Computed values

* C<sub>8</sub>H<sub>8</sub>OS<sub>2</sub> (space group P-1), +1.5% biaxial strain in the (001) plane, other dimensions held: r²SCAN+D3(BJ) strain energy E<sub>s</sub> 0.286 meV/atom, mean in-plane normal stress in the tension-positive convention 0.319 GPa
* Ag1 Al3 In2 Se8 (space group P-4): HSE06 hybrid DFT atomic volume 26.9 Å³ per atom
* K2 O4 P1 Tl1 (space group Imm2), +0.75% biaxial strain in the (001) plane: DFT (PBEsol) (remark: doubtful) m<sub>e</sub>* 0.96 m0
* O2 Pb1 S2 Sr1 Zn2 (space group P3m1): r²SCAN+rVV10 atomic volume 19.1 Å³ per atom
* Ag2 Nb1 (space group P6/mmm), +1.12% shear strain between [0001] and [1-100]: DFT (PBEsol) computed E<sub>gap</sub> 0.00 eV
* Au1 Co2 Cu1 Pt4 (space group P4mm): OFR2 computed E<sub>gap</sub> 0.00 eV
* La2 S2 Te1 (space group P-3m1): r²SCANh atomic volume 30.4 Å³ per atom
* Cu3 Ni1 Ru1 (space group Imm2), +3.38% shear strain between [010] and [100]: optB88-vdW N(E) within ~0.2 eV of E<sub>F</sub> 0.896 states/eV per atom
* FePt6Au (space group I4/mmm), on the lattice of FePt6Cu: r2SCAN meta-GGA net magnetic moment μ 0.00 μ_B/atom
* Ge2TiSe2Te2 (space group C2/m): r²SCAN+rVV10 (remark: doubtful: it includes the strain energy of another functional's geometry) formation energy per atom -0.34 eV/atom
* C2 Cu1 N2 Se2 (space group C2/m): DFT-LDA net magnetic moment μ 0.07 μ_B/atom
* CdZn4S2Se3 (space group R3m), +1.2% biaxial strain in the (0001) plane: Stillinger-Weber (force field) strain energy E<sub>s</sub> 2.574 meV/atom, mean in-plane normal stress in the tension-positive convention 1.528 GPa
* Cs1 Fe1 Mn1 O6 (space group P-31m): DFT (PBEsol) (remark: not the ground state) N(E) within ~0.4 eV of E<sub>F</sub> 0.440 states/eV per atom, spin polarization ratio near the Fermi energy 24.33 %, largest single-site spin moment (m<sub>max</sub>) 1.564 μ_B
* Ca1 F12 Ni4 Sr1 (space group C2/m), +1% biaxial strain in the (001) plane: DFT (PBEsol) computed E<sub>gap</sub> 1.44 eV
* Ge5 Se5 Sn1 Te1 (space group P2/m): DFT (PBEsol) atomic volume 22.9 Å³ per atom
* Cu4 Ga2 Sc1 V1 (space group P4/mmm): MACE-MPA-0 (machine-learned potential) (remark: not the ground state) atomic volume 14.1 Å³ per atom
* Al9 Sr1 V2 (space group P6/mmm): PET-OMat-S (machine-learned potential) (remark: without LO-TO splitting) ω<sub>max</sub>(Γ) 373 cm⁻¹
* Se4 Sn1 Zr1 (space group P2/m): rev-vdW-DF2 N(E) within ~0.2 eV of E<sub>F</sub> 0.292 states/eV per atom
* C4 O1 Zr5 (space group R-3m): OFR2 computed E<sub>gap</sub> 0.00 eV
* In4Ga3P6Sb (space group R3m): r2SCAN meta-GGA elastic stiffness coefficient c<sub>44</sub> 33.91 GPa, ν (Hill average) 0.269, empirically predicted hardness H<sub>V</sub> 5.675 GPa, polycrystalline P-wave velocity 5.030 km/s, aggregate shear-wave velocity V<sub>S</sub> 2.826 km/s, elastic-constant Debye temperature T<sub>D</sub> 321.9 K
* Sr3PbS4 (space group P4/mmm): DFT (PBEsol) hole effective mass (harmonic mean over directions) 0.214 m0, modulus of rigidity (Hill average) 32.59 GPa, Young's modulus E in the Hill approximation 81.65 GPa, elastic stiffness coefficient c<sub>11</sub> 98.33 GPa, elastic stiffness coefficient c<sub>12</sub> 48.75 GPa
* TiNiSi-type TiPtGe: MACE-MPA-0 (machine-learned potential) atomic volume 15.8 Å³ per atom
* MgSnZnSe3 (space group P3m1), on the lattice of CdSnZnSe3: DFT (PBEsol) N(E) within ~0.2 eV of E<sub>F</sub> 0.058 states/eV per atom
* C3 Nb5 Ta1 Te6 (space group Cm): r2SCAN meta-GGA computed E<sub>gap</sub> 0.00 eV
* Ga2 Ir1 Sr2 (space group C2/m): DFT (PBEsol) formation energy per atom -0.45 eV/atom
* Bi1 O6 Pb2 Sc1 (space group Fm-3m): TASK m<sub>e</sub>* 0.48 m0
* Br1 H3 Li1 N1 (space group P2<sub>1</sub>): r²SCAN+D3(BJ) m<sub>e</sub>* 0.44 m0
* Ba2 Pb1 Sr1 Te4 (space group P2/m): DFT (PBEsol) hole effective mass (harmonic mean over directions) 0.533 m0, modulus of rigidity (Hill average) 19.30 GPa, Young's modulus E in the Hill approximation 49.05 GPa, ν (Hill average) 0.271, polycrystalline P-wave velocity 3.239 km/s
* Ag1 In1 Se2 (space group Amm2): r2SCAN meta-GGA computed E<sub>gap</sub> 0.00 eV; vs expt.: Ag1 In1 Se2 (chalcopyrite, I-42d): band gap = 1.24 eV (300 K)
* C5 Si2 Ti2 V1 (space group P3m1): revTPSS (remark: doubtful: it includes the strain energy of another functional's geometry) formation energy per atom -0.06 eV/atom
* Ag2Zn5Al (space group I4/mmm), started as I4/mmm: r2SCAN meta-GGA formation energy per atom 0.03 eV/atom
* Ge4 S1 Se3 (space group Pm), -1% uniaxial strain along [010]: PBE0 computed E<sub>gap</sub> 2.15 eV; vs expt.: GeS0.25Se0.75 (alloy, Pnma): band gap = 1.27 eV (nanostructure, diffuse reflectance)